[r2SCAN] In2Li2SiS6 in Cc: crystallographic density Dx = 3.13 g/cc, decomposition energy (negative if stable) = -9 meV atom⁻¹, cohesive energy per atom = 3.79 eV atom⁻¹; vs measured: density = 3.203 g/cm³ (monoclinic, from X-ray cell)
[r2SCAN] ZrGeSi in Cmcm: surface energy γ of the lowest-energy face in its most stable termination = 1.10 J m⁻², WF of the most easily formed facet in its most stable termination = 4.73 eV
[r2SCAN] LaSr2SbO6 in P21/c, (0 0 1)-oriented surface: specific surface energy = 1.06 J m⁻²
[r2SCAN] V2Ta2C3 in R-3m: crystallographic density Dx = 10.65 g/cc, decomposition energy (negative if stable) = 61 meV atom⁻¹, cohesive energy per atom = 7.49 eV atom⁻¹, N(EF) = 0.37 per eV per atom
[r2SCAN] Hf2Ta3Si4 in Pnma: E_form = -0.80 eV atom⁻¹
[r2SCAN+U] spinel zinc ferrite in Fd-3m: crystallographic density Dx = 5.31 g/cc, decomposition energy (negative if stable) = 0 meV atom⁻¹; vs measured: density = 5.4 g/cm³ (spinel, X-ray density)
[a hybrid's calculation of manganese's light (HSE06 ΔSCF on r2SCAN+U's structure, scaled to measurement)] anhydrite (calcium sulfate) in Cmcm: Eem(Mn²⁺) = 2.561 eV
[HSE06] ordered Sb2Se1.5S1.5 in P21/m: calculated bandgap = 1.53 eV; vs measured: Sb2Se1.5S1.5 (alloy, Pnma): band gap = 1.33 eV (nanostructure, optical absorption)
[r2SCAN] OsV3Ta2 in P63/mmc, (20-23)-oriented surface: specific surface energy = 3.40 J m⁻²
[HSE06] SnCdNa2S4 in I-4: calculated minimum direct band gap = 3.07 eV, calculated fundamental gap including spin–orbit effects = 3.06 eV, crystallographic density Dx = 3.11 g/cc, decomposition energy (negative if stable) = 0 meV atom⁻¹
[the study of doping limits (r2SCAN, against HSE06's band edges)] rutile germanium dioxide in P42/mnm: p-type pinning level E_pin − E_VBM = 0.51 eV
[r2SCAN, averaged at 300 K, over all directions] NaPaO3 in Pm-3m: average hole effective mass = 0.73 m0
[r2SCAN] TlLu7Y8O32 in Cm: crystallographic density Dx = 7.30 g/cc, decomposition energy (negative if stable) = 26 meV atom⁻¹, cohesive energy per atom = 6.30 eV atom⁻¹
[r2SCAN] CdAuSm in P-62m: bulk modulus = 84 GPa
[the study of adsorption in HSE06 (starting from r2SCAN's structures)] tetragonal strontium hafnate, (1 0 0)-oriented surface: E_ads of NH3 (HSE06) = -1.16 eV
[r2SCAN+rVV10] Pt8PdCa3 in R3m: bulk modulus = 163 GPa
[HSEsol] spinel Sc2ZnO4: E_form = -3.16 eV atom⁻¹
[HSE06] Li3Ca2SbO6 in Fddd: total magnetic moment per atom = 0.00 μB/atom
[HSE06 with spin-orbit coupling] Ba2CdAs2 in Cmc21: HSE06 direct–fundamental gap difference including SOC = 0.00 eV, spin–orbit lowering of the HSE06 gap Eg = 0.05 eV
[r2SCAN+rVV10] SnSiO3 in P2/c: modulus of elasticity in shear = 36 GPa, modulus of elasticity = 87 GPa
[r2SCAN] W7Ta in Im-3m, (3 2 1)-oriented surface: specific surface energy = 3.82 J m⁻²
[r2SCAN] BaSr2Sn3O9 in C2, neutral O vacancy, O-rich: energy of formation = 4.49 eV
[r2SCAN+rVV10] niobium iron antimonide half-Heusler, (3 3 1)-oriented surface, without spin polarization (remark: may be polar): specific surface energy = 2.50 J m⁻²
[r2SCAN] Zr4Co2N in Fd-3m: crystallographic density Dx = 7.33 g/cc, decomposition energy (negative if stable) = 55 meV atom⁻¹, cohesive energy per atom = 6.01 eV atom⁻¹, N(EF) = 0.52 per eV per atom
[r2SCAN+rVV10] La5InSe4 in I4/m: crystallographic density Dx = 6.32 g/cc, decomposition energy (negative if stable) = 26 meV atom⁻¹, cohesive energy per atom = 5.39 eV atom⁻¹, N(EF) = 0.42 per eV per atom
[the study of a defect in HSE06 (with r2SCAN's lattice and size correction)] ceria (CeO2), interstitial Si atom (Si_i): deepest defect transition level measured from the nearer of the VBM and CBM (HSE06) = 0.70 eV
[r2SCAN] VCu2KSe4 in Ama2: crystallographic density Dx = 4.46 g/cc, decomposition energy (negative if stable) = -4 meV atom⁻¹, cohesive energy per atom = 3.75 eV atom⁻¹
[RPBE] BiPdSe in P213, (100) surface: work function φ = 4.37 eV
[r2SCAN+rVV10] PbTeSe3 in Pnma: modulus of elasticity in shear = 17 GPa, modulus of elasticity = 42 GPa
[HSE06] BaTaO2N (barium tantalum oxynitride) in P4/mmm: calculated bandgap = 1.54 eV; vs measured: BaTaO2N (perovskite, Pm-3m): optical gap = 1.9 eV (powder, 298 K, diffuse reflectance onset)
[r2SCAN+rVV10] In16Cd7ReGe8As32 in I-42m, (1 1 0)-oriented surface: specific surface energy = 0.70 J m⁻²
[r2SCAN+rVV10] SnCdCs2Te4 in I-42m, neutral Te vacancy (V_Te): change in net spin moment caused by a single vacancy = 0.00 μB